Simulation summary

[PBEsol] calcium magnesium sulfide (CaMgS2) (space group No. 123): volume = 20 Å³/atom
[r2SCANh] lithium indium gallium selenide (Li2InGaSe4) (space group No. 121): volume = 24 Å³/atom
[PBEsol] hafnium tantalum titanium nitride (Hf2TaTiN2) (space group No. 38): volume = 14 Å³/atom
[MACE-MPA-0+D3(BJ) (machine-learned potential)] AlAsPSc (space group No. 160): volume = 24 Å³/atom
[PBEsol] Sc2PdRh intermetallic (space group No. 123): volume = 17 Å³/atom
[PBEsol] MgPb4Se5 (space group C2/m): volume = 27 Å³/atom
[SevenNet-l3i5 (machine-learned potential)] TiCuAl4 (space group Cmmm): volume = 18 Å³/atom
[HSE06+D3(BJ)] InS3Sb (space group No. 12): volume = 23 Å³/atom
[HSE06] ZrSn2Ga intermetallic (space group No. 139): volume = 22 Å³/atom
[LDA] Ru2Al3 intermetallic (space group No. 139), +1% strain applied along the [100] axis: volume = 13 Å³/atom
[WC] ruthenium palladium nickel silicide (RuPdNi2Si2) (space group No. 99): volume = 12 Å³/atom
[rMS-RPBEl] BaCO3 (space group No. 44): volume = 17 Å³/atom; vs experiment: BaCO3 (Pnma): volume 15.19 Å³/atom (diffraction)
[PET-OMAD-S (machine-learned potential)] Al5N2P3 (space group No. 160), -2.4% strain applied along the [11-20] axis: volume = 16 Å³/atom
[SCAN+rVV10] In4NPSb2 (space group No. 38): volume = 27 Å³/atom
[BEEF-vdW] PbSnSe2 (space group P4/mmm), -0.8% biaxial strain in the (001) plane: volume = 29 Å³/atom
[MACE-MPA-0 (machine-learned potential)] OSe2VY (space group No. 12), at 2.5 gigapascals: volume = 18 Å³/atom
[PBEsol] Sc3CoAu2 intermetallic (space group No. 123): volume = 17 Å³/atom
[LDA] CuAg3 intermetallic (space group No. 187): volume = 15 Å³/atom
[PBEsol] PoGa2S4 (space group I4/m), +3.6% biaxial strain in the (001) plane: volume = 25 Å³/atom
[HSE06] TiSnO4 (space group Cmmm): volume = 11 Å³/atom
[MS-B86bl] ScNi2Al intermetallic (space group No. 194): volume = 15 Å³/atom
[PBEsol] In2S5SeY2 (space group No. 1): volume = 24 Å³/atom
[r2SCAN+D3(BJ)] HfSe2Te2Zr (space group No. 8), (100)-plane biaxial strain: +1.5%: volume = 29 Å³/atom
[PBEsol] SnSi3 (space group Pmn21): volume = 23 Å³/atom
[rMS-RPBEl] scandium carbide (Sc2C) (space group No. 227): volume = 18 Å³/atom
[SevenNet-0 (machine-learned potential)] barium palladium oxide (BaPdO3) (space group No. 186): volume = 16 Å³/atom
[PBEsol] niobium tantalum vanadium carbide (Nb2TaVC2) (space group No. 8): volume = 13 Å³/atom
[PET-OMAD-S (machine-learned potential)] Ba2HfP4Rh2Ti (space group No. 21): volume = 21 Å³/atom
[PBEsol] strontium platinum zinc nitride (Sr2PtZnN) (space group No. 123): volume = 22 Å³/atom
[LDA] Rb2LiBi (space group Cmcm), +2% biaxial strain in the (001) plane: volume = 39 Å³/atom
[r2SCAN] BaNi2Al2 intermetallic (space group No. 12): volume = 22 Å³/atom
[LDA] cesium aluminum telluride (CsAlTe2) (space group No. 15): volume = 38 Å³/atom